Simulation summary

[DFT (PBEsol)] CrNi2In in Pm-3m, on the lattice of CrNi2Al: magnetic moment per atom = 0.60 μB/atom
[DFT (PBEsol)] SrYLuF₈ in C2/m: electron effective mass = 0.65 m0
[SevenNet-l3i5 (machine-learned potential)] YLu₂As₃ in I4/mmm: formation enthalpy = -1.50 eV/atom
[DFT-LDA] Hf4Mn in Ibam (remark: doubtful: the smearing may have much effect on the result): magnetic moment per atom = 0.00 μB/atom
[hybrid DFT (HSE06)] In2GaP2As in I4mm (remark: doubtful: it includes the strain energy of another functional's geometry): formation enthalpy = 0.02 eV/atom
[GFN1-xTB (tight binding)] ordered Sn₀.₆Si₀.₄ in R3m, uniaxially strained by +0.8% along [112̄0]: average volume per atom = 28.8 Å^3/atom
[DFT (PBEsol)] Co₂BiCu₂In in P3m1: formation enthalpy = 0.31 eV/atom
[hybrid DFT (HSE06)] PbSnMgTe₃ in C2: calculated electronic band gap = 0.36 eV
[DFT (r2SCAN)] Ti12HfIn3 in Imm2, at 6 GPa: maximum first-shell Hf–neighbour separation r_max = 2.931 angstrom, volume strain ε_V = -4.711 %
[PBEsol0] cubic GeTe, pressurized to 2 GPa (remark: doubtful): calculated electronic band gap = 0.88 eV; vs expt.: GeTe (distorted rock salt, R3m) at ambient pressure: band gap = 0.6 eV
[vdW-DF-C09] CaScIn₆ in P4/mmm (remark: doubtful: it includes the strain energy of another functional's geometry): formation enthalpy = -0.37 eV/atom
[DFT (r2SCAN)] Mg2SnCdSe4 in C2/m, -1.5% biaxial strain in the (010) plane: calculated electronic band gap = 0.60 eV
[LDA (VWN)] V₅Si₃ in I4/mcm: average DOS within approximately ±0.4 eV of the Fermi level = 0.772 states/eV per atom
[HLE17] GeH₃Cl in Cmc2₁: electron effective mass = 0.78 m0
[MACE-MPA-0 (machine-learned potential)] Pt₄Cd₃Al in I4/mmm: lowest ω_opt(Γ) (< 0 if imaginary) = 59.60 cm-1
[GAM] Zr₂TiCo₃Cu₆ in Fmmm, biaxially strained by +1.6% in the (001) plane, cell otherwise fixed: average DOS within approximately ±0.4 eV of the Fermi level = 0.395 states/eV per atom